## triclinic Ag₂GaBSSe₃ in P1, (001)-plane biaxial strain: +2%
r2SCAN+D3(BJ)-ATM results
lowest optical phonon at the zone centre (negative if imaginary): 34.02 cm⁻¹
mean electronic relative permittivity: 7.627
long-wavelength refractive index (mean over directions): 2.762

## hexagonal titanium diboride, (101̄0)-plane biaxial strain: -1.2%
PET-MAD-S 1.6 (machine-learned potential) results
volume: 8 Å³/atom
measured: unstrained TiB2 (P6/mmm): volume 8.55 Å³/atom (diffraction)

## tetragonal tantalum phosphide (TaP) in I4₁md, (001)-plane biaxial strain: +0.8%
MACE-MPA-0 (machine-learned potential) results
remark: without LO-TO splitting
highest zone-center phonon frequency: 332 cm-1
measured: unstrained TaP (I41md): highest zone-centre phonon 411 cm⁻¹ (single crystal, Raman at room temperature)

## monoclinic Au₂InSn in Pm
MACE-MPA-0 (machine-learned potential) results
shear modulus (Hill average): 9.88 GPa
Young's modulus (Hill average): 28.15 GPa
Poisson's ratio (Hill average): 0.424
longitudinal speed of sound in a polycrystal: 2.531 km/s
transverse speed of sound in a polycrystal: 0.919 km/s
elastic Debye temperature: 110.5 K

## B2 TiRu, uniaxial strain ε = -4.5% along [111]
LDA results
density of states within about 0.2 eV of the Fermi level: 0.266 states/eV per atom
mean Fermi velocity: 7.464 10⁵ m/s
energy relative to the unstrained cell: 24.88 meV/atom
uniaxial stress, positive in tension: -13.21 GPa

## tetragonal Ti₂Ag in I4/mmm, uniaxial strain ε = -1.5% along [001]
HSE06 results
calculated band gap: 0.0 eV

## orthorhombic W₃VCN in Imm2
rev-vdW-DF2 results
density of states within about 0.2 eV of the Fermi level: 0.407 states/eV per atom

## tetragonal Fr₂MnI₂Cl₄ in I4/mmm, (001)-plane biaxial strain: -1%
r2SCAN results
strain normal to the (001) plane: 0.931 %

## CsRbHgTe in F-43m
PBEsol results
elastic constant C44: 10.66 GPa
median energy of the optical transitions: 2.976 eV
Poisson's ratio (Hill average): 0.282
longitudinal speed of sound in a polycrystal: 2.087 km/s
transverse speed of sound in a polycrystal: 1.150 km/s
elastic Debye temperature: 111.1 K

## tetragonal ScRhAu₂ in P4/mmm
AM05 results
density of states within about 0.2 eV of the Fermi level: 0.169 states/eV per atom
shear modulus (Hill average): 71.99 GPa
Young's modulus (Hill average): 190.3 GPa
elastic constant C11: 251.3 GPa
elastic constant C12: 137.2 GPa
elastic constant C13: 144.8 GPa

## rhombohedral InAl₄N₃As₂ in R3m, with the lattice vectors of InGa₄N₃As₂
r2SCAN results
density of states within about 0.2 eV of the Fermi level: 0.093 states/eV per atom

## hexagonal lanthanum oxide in P3̄m1
r2SCAN results
remark: without LO-TO splitting
highest zone-center phonon frequency: 443 cm-1
measured: highest zone-centre phonon 408 cm⁻¹ (single crystal, Raman spectroscopy)

## CaPtP in P-6m2
PBEsol results
resistivity from phonons at 300 K (in the basal plane): 16.17 μΩ cm
resistivity from phonons at 300 K (along c): 109.7 μΩ cm
electron-phonon coupling constant λ: 0.566
electrons' mean free path at 300 K: 5.794 nm

## tetragonal hafnium germanate (HfGeO₄) in I4₁/amd
r2SCAN results
density: 7.569 g/cm³
mean distance to the nearest neighbour: 1.804 Å
lattice constant a: 6.647 Å
lattice constant c: 6.258 Å
mean distance from the Ge site to its 4 nearest neighbours: 1.745 Å

## LaGa6Zn in P4/mmm
r2SCAN+SOC results
density of states within about 0.2 eV of the Fermi level: 0.309 states/eV per atom

## trigonal Ta₂CN in P3̄m1
SevenNet-l3i5 (machine-learned potential) results
formation energy: -0.5 eV/atom